Ge2SiN4 (Fd-3m), +3% biaxial strain in the (111) plane by PET-OMat-S (machine-learned potential) → mean atomic volume 10 Å3/atom
Pt₂B (P6₃/mmc), (0001) biaxial strain, ε = +0.75% by DFT-HSE06 → DOS within ~0.2 eV of E_F 0.477 states/eV per atom, energy difference ΔE with respect to the unstrained lattice 1.544 meV/atom, mean in-plane stress (negative in compression) 2.425 GPa
Al3As2Sb (I-4m2), -4.5% biaxial strain in the (001) plane by DFT-r2SCAN → mean atomic volume 24 Å3/atom
Hf2CS (R3m) by DFT-PBEsol (remark: without LO-TO splitting) → maximum zone-center phonon frequency (no LO-TO splitting) 604 1/cm
BiSb₃P₄Se₄ (P1) by MACE-MPA-0+D3(BJ) (machine-learned potential) → lowest zone-center optical phonon frequency (negative if imaginary) 29.45 1/cm
Sr4PbO5 (I4) by DFT-PBEsol → total (electronic + ionic) dielectric constant 28
RbCaSbBr6 (P312) by DFT-HSE06 → lowest zone-center optical phonon frequency (negative if imaginary) 24.13 1/cm
LaMgAsO (P4/nmm) by SevenNet-0 (machine-learned potential) → mean atomic volume 20 Å3/atom
Y₆Pd₂LiAg₃ (I4mm) by MACE-MPA-0 (machine-learned potential) → E_f -0.5 eV atom⁻¹
Ga₃AlPBi₃ (Pmm2) by PET-OMAD-S (machine-learned potential) → E_f 0.0 eV atom⁻¹
YGe₃ (Cmcm), under uniaxial strain of -2% in the [010] direction by DFT-PBEsol → DOS within ~0.2 eV of E_F 0.330 states/eV per atom, energy difference ΔE with respect to the unstrained lattice 3.146 meV/atom, tension-positive uniaxial stress -2.479 GPa
Ti₃In (I4/mmm) by DFT-r2SCAN (remark: doubtful) → (ρλ)_c 35.02 10⁻¹⁶ Ω m²
CsN₃ (R-3m) by PET-OMAD-S (machine-learned potential) → E_f -0.3 eV atom⁻¹; vs measured: CsN3 (I4/mcm): formation enthalpy = -2.4 kcal/mol (298 K)
anatase HfO₂ by DFT-PBEsol (remark: without LO-TO splitting) → maximum zone-center phonon frequency (no LO-TO splitting) 659 1/cm; vs measured: HfO2 (monoclinic, P21/c): highest zone-centre phonon = 774 cm⁻¹ (highest Raman-active mode, Raman spectroscopy)
In₃AlPAs₃ (Pmm2), at 2 GPa by DFT-HSE06 → lowest zone-center optical phonon frequency (negative if imaginary) 48.58 1/cm
Cs2PtP2 (Cmcm) by DFT-r2SCAN (remark: doubtful) → m_h* (harmonic average over directions) 0.773 m0
PdGa₂S₄ (C2/m) by rVV10 → DOS within ~0.2 eV of E_F 0.460 states/eV per atom, VRH shear modulus G 11.82 GPa, Hill Young's modulus E_H 32.56 GPa, Poisson's ratio ν_H in the Hill approximation 0.377
Ag₂Zn₂AlGaTe₆ (P1), at 1.5 GPa by DFT-r2SCAN → mean atomic volume 29 Å3/atom
MoSiB₄ (P6/mmm) by OFR2 → DOS within ~0.2 eV of E_F 0.471 states/eV per atom
Hf₂PtS₃Se₃ (P3m1) by rVV10 → E_f -1.1 eV atom⁻¹
Ca₃Hf₃Sb₂P₄ (P-1) by DFT-PBEsol → calculated E_gap 0.0 eV
rutile GeO₂ (P4₂/mnm) by SOGGA → total (electronic + ionic) dielectric constant 14; vs measured: static permittivity = 14.5 (single crystal, in the basal plane, infrared reflectance)
YAuTe₂ (R-3m) by DFT-PBEsol → calculated E_gap 0.6 eV
CaPdAuGa (R3m) by DFT-PBEsol (remark: doubtful: two programs disagree under PBEsol) → DOS within ~0.2 eV of E_F 0.445 states/eV per atom, mean Fermi velocity ⟨v_F⟩ 7.462 10⁵ m/s, directionally averaged bare plasma frequency 6.378 eV, bare in-plane plasma frequency ω_p,ab 7.251 eV, c-axis unscreened plasma energy 4.109 eV, orientationally averaged ρλ figure of merit 10.58 10⁻¹⁶ Ω m²
MnAl (P4/mmm), at 10 GPa by rVV10 → lowest zone-center optical phonon frequency (negative if imaginary) 363.0 1/cm
Cd₂Mg₅O₇ (R3m) by DFT-PBEsol (remark: without LO-TO splitting) → maximum zone-center phonon frequency (no LO-TO splitting) 663 1/cm
VZn₂Al (P4/mmm) by PET-OMAD-S (machine-learned potential) → C44 91.20 GPa, Poisson's ratio ν_H in the Hill approximation 0.247, polycrystalline longitudinal sound velocity 6.074 km/s, isotropic aggregate V_S 3.521 km/s, elastic-constant Debye temperature T_D 487.6 K
ZrGa (P4/mmm) by PET-OMAD-S (machine-learned potential) → mean atomic volume 18 Å3/atom; vs measured: ZrGa (I41/amd): volume = 19.20 Å³/atom (diffraction)
La₂Cu₂GeSn (P-6m2) by DFT-PBEsol → C44 48.87 GPa, Poisson's ratio ν_H in the Hill approximation 0.263, polycrystalline longitudinal sound velocity 4.357 km/s, isotropic aggregate V_S 2.473 km/s, elastic-constant Debye temperature T_D 289.1 K
ZrMoNiSi3 (Amm2) by DFT-PBEsol → elastic-constant Debye temperature T_D 480.4 K
YHfSb (P4/nmm) by DFT-r2SCAN → DOS within ~0.2 eV of E_F 0.754 states/eV per atom, directionally averaged bare plasma frequency 3.381 eV, bare in-plane plasma frequency ω_p,ab 3.867 eV, c-axis unscreened plasma energy 2.095 eV, orientationally averaged ρλ figure of merit 17.02 10⁻¹⁶ Ω m², basal-plane ρλ 13.10 10⁻¹⁶ Ω m²
Y₃Fe₂Zn (P4/mmm) by PBEsol+DMFT → largest lasting magnetic moment of any d shell in the paramagnetic regime 1.276 μ_B, largest instantaneous d-shell magnetic moment 2.068 μ_B, mass enhancement m*/m 2.256